Simulation summary

V2Pd3Au (Cm) / r2SCAN meta-GGA / crystal density 11.48 g/cc / energy relative to competing phases -12 meV per atom / energy of cohesion 4.47 eV atom⁻¹ / DOS at E_F 0.69 per eV per atom
MgCrS2 (C2/c) / r2SCAN meta-GGA / bulk elastic modulus 75 GPa
LiCa2NiN2 (P42/mnm) / r2SCAN meta-GGA / average volume per atom 15 Å³/atom
BaYAuSe3 (C2/m) / r²SCAN+rVV10 / net spin moment 0.0 μ_B/atom
GeIrO3 (R-3) / r2SCAN meta-GGA / formation energy per atom -0.9 eV atom⁻¹
MgTiN2 (R-3m) / r2SCAN meta-GGA / formation energy per atom -1.6 eV atom⁻¹
Ac2Pd2O5 (Ima2) / r2SCAN meta-GGA / calculated bandgap energy 0.3 eV
Ba2PF (C2/m) / r2SCAN meta-GGA / crystal density 4.55 g/cc / energy relative to competing phases 11 meV per atom / energy of cohesion 4.42 eV atom⁻¹
W2Co3Be (P63/mmc) / r2SCAN meta-GGA / average volume per atom 12 Å³/atom
KAlSiSe4 (I222) / r²SCAN+rVV10 / crystal density 3.41 g/cc / energy relative to competing phases -37 meV per atom / energy of cohesion 3.92 eV atom⁻¹
Cs8CrO5(N3)3F (P1) / HSE06 hybrid DFT / calculated smallest direct band-gap energy E_g,dir 1.83 eV / calculated band gap with SOC 1.80 eV
Bi2IrO7 (C2/m) / r²SCAN+rVV10 / max. atomic moment 0.66 Bohr magnetons / saturation magnetization 0.00 T / magnitude of the spin polarization at the Fermi level 0.00 % / lowest energy among non-FM spin configurations, referenced to FM -27 meV per magnetic atom
K18BiP5 (P-6m2) / HSE06 hybrid DFT / calculated smallest direct band-gap energy E_g,dir 0.74 eV
SiO(SO3) (Pmc21) / r²SCAN+rVV10 / average volume per atom 15 Å³/atom
Ti2SiO6 (P1) / r2SCAN meta-GGA / crystal density 3.26 g/cc / energy relative to competing phases 46 meV per atom / energy of cohesion 6.63 eV atom⁻¹
CuNiHfO4 (Pc) / r²SCAN+U / max. atomic moment 1.65 Bohr magnetons
ScF3 (scandium trifluoride) (Pnna) / r2SCAN meta-GGA / net spin moment 0.0 μ_B/atom
CuZnVO4 (I2_12_12_1) / r²SCAN+U+rVV10 / bulk elastic modulus 123 GPa
SrCeMnCrO6 (P2_1) / r²SCAN+U / modulus of rigidity (G) 76 GPa / Young's modulus 196 GPa
Ca2Al2O5 (Ima2) / r2SCAN meta-GGA / bulk elastic modulus 155 GPa
Mn3SnN antiperovskite / r2SCAN meta-GGA (remark: the magnetic order is undecided) / max. atomic moment 3.17 Bohr magnetons / saturation magnetization 0.00 T / magnitude of the spin polarization at the Fermi level 0.00 % / lowest energy among non-FM spin configurations, referenced to FM -194.9 meV per magnetic atom; vs lab value: ordered moment 2.5 μB (powder, for Mn, 250 K, neutron diffraction), saturation moment per atom 0.396 μB (perovskite, ferromagnetic, per Mn atom)
AgCdCr2V2Se8 (Imm2) / r²SCAN+rVV10 / net spin moment 0.6 μ_B/atom
TiTa2O7 (Cm) / r²SCAN+rVV10 / crystal density 6.54 g/cc / energy relative to competing phases 30 meV per atom / energy of cohesion 7.33 eV atom⁻¹
AlNb2O6 (P4_2/mnm), double counting: following, bands: r2scan, kelvin: 600 / r²SCAN+DMFT at 600 K, paramagnetic / PM-state E_gap (DMFT) 0.0 eV / largest long-lived local moment along one axis in paramagnetic DMFT 0.33 Bohr magnetons / maximum root-mean-square z component of the instantaneous local moment in DMFT 1.39 Bohr magnetons
Pd2AuGaO5 (Pm) / r2SCAN meta-GGA / net spin moment 0.0 μ_B/atom
HfNbNi2 (Pm) / r2SCAN meta-GGA / formation energy per atom -0.3 eV atom⁻¹
Sr2NiIrO6 (Fm-3m) / r²SCAN+U / crystal density 7.11 g/cc / energy relative to competing phases 10 meV per atom
orthorhombic germanium monoselenide / optB86b-vdW / exfoliation energy (E_exf) 33.3 meV Å⁻²
GaRuO4 (P-42_1m) / HSE06 hybrid DFT / max. atomic moment 1.53 Bohr magnetons / saturation magnetization 0.00 T / lowest energy among non-FM spin configurations, referenced to FM -86 meV per magnetic atom
CuGe2O5 (Pmma) / r²SCAN+rVV10 / formation energy per atom -1.5 eV atom⁻¹
FeZnGa (C2/m) / r2SCAN meta-GGA / max. atomic moment 2.65 Bohr magnetons / saturation magnetization 0.00 T / magnitude of the spin polarization at the Fermi level 0.00 % / lowest energy among non-FM spin configurations, referenced to FM -86.6 meV per magnetic atom
MnRh3Sb4 (P2/m) / r²SCAN+rVV10 / average volume per atom 19 Å³/atom